[r²SCAN] ZnTlAlSe3Te (P1): formation energy = -0.6 eV/atom
[HSE] B6P2AsSb3 (P3m1), (10-10) in-plane biaxial strain of -2.4%, no out-of-plane cell relaxation: calculated minimum direct band gap = 1.030 eV, strain energy = 20.50 meV/atom, average in-plane normal stress (+ tensile, − compressive) = -9.694 GPa
[HISS] HfZr3Ag2 (P4mm): cell volume per atom = 21 Å3/atom
[HISS] Tl2Ga2S3Se (R3m): calculated minimum direct band gap = 1.088 eV
[r²SCAN+rVV10] SrCoF6 (R-3m): largest local magnetic moment (spin contribution) = 3.471 μ_B
[GGA-PBEsol] Na2Li2SSe (P4mm): shear modulus (VRH average) = 22.82 GPa, Hill-averaged Young's modulus = 56.09 GPa, second-order elastic constant C11 = 72.95 GPa, second-order elastic constant C12 = 7.22 GPa, second-order elastic constant C13 = 22.21 GPa
[LDA] zinc-blende SiGe, +3.6% [001] uniaxial strain: strain energy = 9.679 meV/atom, σ (uniaxial, tension positive) = 4.247 GPa
[N12] hexagonal close-packed zinc: density of states within about 0.4 eV of the Fermi energy = 0.252 states/eV per atom, intraband plasma frequency ωp (isotropic average) = 8.791 eV, ωp (basal plane) = 8.214 eV, Drude plasma energy ħω_p along the c axis = 9.843 eV, ρ × λ (directional average) = 8.654 10⁻¹⁶ Ω m², ρλ figure of merit for basal-plane transport = 9.700 10⁻¹⁶ Ω m² [measured: plasma energy 10 eV, plasma energy 10.01 eV]
[SCAN] SnGeO4 (P21/c): mixing enthalpy with respect to Pa-3 SnO2 and Pa-3 GeO2 = -2.497 meV/atom
[GGA-PBEsol] Zn4SnTe5 (R-3m): formation energy = -0.2 eV/atom
[GGA-PBEsol] anticotunnite lithium oxide, (001)-plane biaxial strain: +2.4% (remark: without LO-TO splitting): highest optical phonon frequency at Γ = 654 cm⁻¹ [measured: unstrained Li2O (antifluorite, Fm-3m): highest zone-centre phonon 520 cm⁻¹ (powder, Raman spectroscopy)]
[r²SCAN] Ti6Zn2Al3In (I4mm): calculated density = 5.237 g/cm3, mean nearest-neighbor separation = 2.791 Å, lattice parameter a = 4.006 Å, lattice constant c = 24.25 Å, mean bond length at the Al site for 12-fold coordination = 2.852 Å, mean bond length at the In site for 12-fold coordination = 2.916 Å
[r²SCAN] Nb2WCN2 (Amm2), under +4.5% shear between [010] and [001]: mean nearest-neighbor separation = 2.191 Å, min. C–1NN distance = 2.219 Å, maximum distance from C to its first-shell neighbors = 2.255 Å
[PET-OMAD-S (machine-learned potential)] Cu3In (Pm-3m), constrained to the Ag3In lattice: lowest optical phonon frequency at Γ (imaginary shown as negative) = -39.11 cm⁻¹
[PET-OMAD-S (machine-learned potential)] TaSi2C3 (P3m1): formation energy = 0.0 eV/atom
[SOGGA] W2SeSTe2 (P1) (remark: doubtful: it includes the strain energy of another functional's geometry): formation energy = -0.4 eV/atom
[optB88-vdW] HfZrTiTe6 (P3m1): formation energy = -0.9 eV/atom
[r²SCAN] C54 titanium disilicide (Fddd): calculated VBM–CBM gap = 0.0 eV [measured: band gap 0 eV (a metal, no gap)]
[OFR2] MgHfZrIn3 (I4/mmm): density of states within about 0.4 eV of the Fermi energy = 0.514 states/eV per atom
[LDA+U] BaAuO4 (P-1), constrained to the BaCuO4 lattice: calculated VBM–CBM gap = 0.8 eV
[HSE06+D3(BJ)] arsenic sulfoiodide (C2/m): lowest optical phonon frequency at Γ (imaginary shown as negative) = -80.78 cm⁻¹
[r²SCAN] MgSc2Pd3 (P4/mmm), under 10 GPa (remark: doubtful): density of states within about 0.2 eV of the Fermi energy = 0.440 states/eV per atom
[GGA-PBEsol] β-tin, uniaxial ε_[001] = +1%, ε⊥ = 0: lowest optical phonon frequency at Γ (imaginary shown as negative) = 43.59 cm⁻¹
[r²SCAN] sodium iodate (Pmn21): calculated VBM–CBM gap = 2.9 eV
[HISS+SOC] K2Bi2O2SSe (P4mm): calculated VBM–CBM gap = 1.4 eV
[HSE] VTa2W3 (P4/mmm): density of states within about 0.2 eV of the Fermi energy = 0.647 states/eV per atom
[GGA-PBEsol] TaNbTi2C2 (P3m1): cell volume per atom = 13 Å3/atom
[r²SCAN] Pb2Hg4Se3S3 (P1): calculated density = 7.265 g/cm3, mean nearest-neighbor separation = 2.609 Å, lattice parameter a = 6.830 Å, b lattice parameter = 7.014 Å, lattice constant c = 8.105 Å, mean bond length between the Pb site and its 4 nearest neighbours = 2.884 Å
[HSE] Ba4Ga3Si5 (P3m1): density of states within about 0.4 eV of the Fermi energy = 0.327 states/eV per atom, highest phonon frequency at q = 0 for the cell used in the calculation = 396.2 cm⁻¹, mixing enthalpy with respect to P-3m1 BaSi2 and P-3m1 BaGa2 = -33.38 meV/atom
[TPSS] Ba2CdCu (R3m) (remark: doubtful: it includes the strain energy of another functional's geometry): formation energy = -0.1 eV/atom
[SevenNet-l3i5 (machine-learned potential)] Mg2Hg3Te5 (I-4m2): second-order elastic constant C44 = 16.81 GPa, ν_VRH = 0.345, polycrystalline longitudinal sound velocity = 2.892 km/s, polycrystalline transverse sound velocity = 1.408 km/s, elastic Debye temperature θD = 142.4 K
[PET-MAD-S 1.6 (machine-learned potential)] Sn2Ge5C (R3m): bulk modulus = 44 GPa